1. CoFeNbSi (F-43m, cubic), +1.5% uniaxial strain along [110]: GGA-PBEsol volume 12 Å³/atom
2. GaBSb2 (R3m, rhombohedral): PBE+D3 (remark: doubtful) density of states within about 0.2 eV of the Fermi level 0.043 states/eV per atom
3. GeC (P63/mmc, hexagonal): WC formation energy 1.3 eV/atom
4. PbI2 (P42/mnm): HSE calculated band gap 2.7 eV; vs lab value: PbI2 (P-3m1): band gap 2.32 eV (298 K, direct)
5. SbVSe4 (P63/mmc, hexagonal), -3.6% biaxial strain in the (0001) plane: PBE+D3(BJ) net magnetic moment 0.1 μB/atom
6. PbZnTe2 (P-6m2): rev-vdW-DF2 lattice constant a 4.347 Å, lattice constant c 18.38 Å, density 5.827 g/cm³, mean distance to the nearest neighbour 2.796 Å
7. MoP (F-43m): GGA-PBE volume 20 Å³/atom; vs lab value: MoP (P-6m2): volume 14.35 Å³/atom (diffraction)
8. ordered BaZr0.5Ti0.5O3 (Amm2, orthorhombic), +1.12% shear strain between [010] and [100]: PBE+U mean electron effective mass 0.65 m_e
9. Al5Fe12Dy2 (R3m, rhombohedral): GGA-PBE formation energy -0.2 eV/atom
10. ScGaAl2O6 (R3), R3 order with 50% unlike pairs: SevenNet-l3i5 (machine-learned potential) shear modulus (Hill average) 96.87 GPa, Young's modulus (Hill average) 250.4 GPa, elastic constant C11 359.6 GPa, elastic constant C12 159.7 GPa, elastic constant C13 113.2 GPa, elastic constant C33 327.3 GPa
11. SnHfSr2O6 (I4/m, tetragonal), -3% uniaxial strain along [110]: GGA-PBE volume 14 Å³/atom
12. NbN (I41md, tetragonal), -1.5% biaxial strain in the (001) plane: PBE0@PBE calculated smallest direct gap 1.931 eV